{"compound": "BaSr2Hg4", "space_group": "Immm", "system": "-4.5% biaxial strain in the (001) plane", "method": "PET-OMat-S (machine-learned potential)", "strain energy [meV atom⁻¹]": 17.77, "direction-averaged in-plane stress σip (positive for tension) [GPa]": -1.911}
{"compound": "Pt₄TiZr₂Si₄", "space_group": "Immm", "system": "+2.4% uniaxial strain along [010]", "method": "HSE06 hybrid DFT", "electronic density of states near the Fermi level (within about 0.4 eV) [states/eV per atom]": 0.198}
{"compound": "LiBSe₂", "space_group": "I4̄2d", "system": "-0.5% uniaxial strain along [001]", "method": "GGA-PBEsol", "absorption edge at α = 10 μm⁻¹ [eV]": 3.713, "reflectance R at λ = 589 nm [%]": 22.98, "refractive index at 589 nm": 2.841, "extinction coefficient k at 589 nm": 0.000, "refractive index at 193 nm": 2.280, "extinction coefficient k at 193 nm": 2.312}
{"compound": "Zn₃Se₂Te", "space_group": "I4̄m2", "system": "+2% uniaxial strain along [100]", "method": "GGA-PBEsol", "orientationally averaged effective hole mass (harmonic average) [m_e]": 0.198, "median optical excitation energy [eV]": 4.832, "strain energy [meV atom⁻¹]": 2.036, "uniaxial stress (+ tensile, − compressive) [GPa]": 1.416}
{"compound": "W2In2C", "space_group": "P63/mmc", "method": "PET-OMat-S (machine-learned potential)", "atomic volume [Å3/atom]": 16.9}
{"compound": "Al₃Cu₂Rh", "space_group": "P3̄m1", "method": "BEEF-vdW", "electronic density of states near the Fermi level (within about 0.2 eV) [states/eV per atom]": 0.239, "VRH shear modulus G [GPa]": 59.01, "Hill Young's modulus EH [GPa]": 155.1, "elastic constant C11 [GPa]": 245.4, "elastic constant C12 [GPa]": 105.2, "elastic constant C13 [GPa]": 69.22}
{"compound": "H₂MgF₄", "space_group": "C2/m", "method": "rev-vdW-DF2", "Mg-site bond length averaged over the 2 nearest neighbours [angstrom]": 2.057}
{"compound": "C₅H₅Cl₃Ti", "space_group": "P2₁/m", "system": "at 1.5 GPa", "method": "HSE06+D3(BJ)", "theoretical smallest valence-to-conduction band gap at the same k-point [eV]": 3.759}
{"compound": "Ga₂InBP₄", "space_group": "R3m", "method": "GFN1-xTB (tight binding)", "atomic volume [Å3/atom]": 20.6}
{"compound": "NbTiTe", "space_group": "P4/nmm", "method": "DFT-LDA", "electronic density of states near the Fermi level (within about 0.2 eV) [states/eV per atom]": 0.838}
{"compound": "BaSrHfS4", "space_group": "P21/m", "method": "GGA-PBEsol", "orientationally averaged effective hole mass (harmonic average) [m_e]": 1.251}
{"compound": "ordered TiSe₁.₂₅S₀.₇₅", "space_group": "Pm", "method": "r2SCAN+rVV10", "atomic volume [Å3/atom]": 21.4}
{"compound": "ZrGeSi₂O₈", "space_group": "Pm", "method": "MACE-MPA-0 (machine-learned potential)", "VRH shear modulus G [GPa]": 136.3, "Hill Young's modulus EH [GPa]": 341.7, "VRH Poisson's ratio": 0.253, "vL (polycrystal) [km s⁻¹]": 9.098, "transverse wave speed cT in a polycrystalline solid [km s⁻¹]": 5.230, "θD^el [K]": 812.0}
{"compound": "gray As", "space_group": "R3̄m", "system": "+2% uniaxial strain along [1-100]", "experimental value": "As (R-3m): highest zone-centre phonon = 256 cm⁻¹ (at room temperature, by Raman spectroscopy, on a single crystal)", "method": "vdW-DF3-opt2", "remark": "without LO-TO splitting", "highest Γ-point phonon frequency [1/cm]": 238}
{"compound": "Cu₃PTe₄", "space_group": "P4̄3m", "method": "MACE-MPA-0 (machine-learned potential)", "VRH shear modulus G [GPa]": 13.58, "Hill Young's modulus EH [GPa]": 37.02, "elastic constant C11 [GPa]": 59.67, "elastic constant C12 [GPa]": 37.79, "elastic constant C44 [GPa]": 15.69, "VRH Poisson's ratio": 0.363}
{"compound": "Ge₂MgS₂Te", "space_group": "P3̄m1", "method": "MACE-MPA-0 (machine-learned potential)", "lowest zone-center optical phonon frequency (negative if imaginary) [1/cm]": -51.20}
{"compound": "ordered MgHfSb₀.₅As₀.₅", "space_group": "Cmcm", "system": "+1% biaxial strain in the (001) plane", "method": "r2SCAN+D3(BJ)-ATM", "electronic density of states near the Fermi level (within about 0.4 eV) [states/eV per atom]": 0.397, "strain energy [meV atom⁻¹]": 2.785, "direction-averaged in-plane stress σip (positive for tension) [GPa]": 2.029}
{"compound": "Nb₃B₄", "space_group": "Immm", "system": "+2.4% biaxial strain in the (010) plane, other dimensions held", "method": "GGA-PBEsol", "electronic density of states near the Fermi level (within about 0.2 eV) [states/eV per atom]": 0.300, "strain energy [meV atom⁻¹]": 24.34, "direction-averaged in-plane stress σip (positive for tension) [GPa]": 15.20}
{"compound": "TaPb₂ScO₆", "space_group": "P4/mmm", "system": "at 16 GPa", "method": "vdW-DF-cx", "remark": "doubtful", "orientationally averaged effective hole mass (harmonic average) [m_e]": 0.436}
{"compound": "Ag₂SrTe₂", "space_group": "I4/mmm", "method": "GGA-PBEsol", "K0 [GPa]": 50}
{"compound": "InNi₃Y₂Ge₄", "space_group": "P4̄m2", "method": "HSE06 hybrid DFT", "formation energy [eV per atom]": -0.65}
{"compound": "NaLi5S6", "space_group": "R32", "method": "GGA-PBEsol", "atomic volume [Å3/atom]": 17.4}
{"compound": "ScZrP₄", "space_group": "P6/mmm", "method": "DFT-LDA", "formation energy [eV per atom]": -0.54}
{"compound": "GaPt₂Sc", "space_group": "P4/mmm", "method": "MACE-MPA-0 (machine-learned potential)", "K0 [GPa]": 139}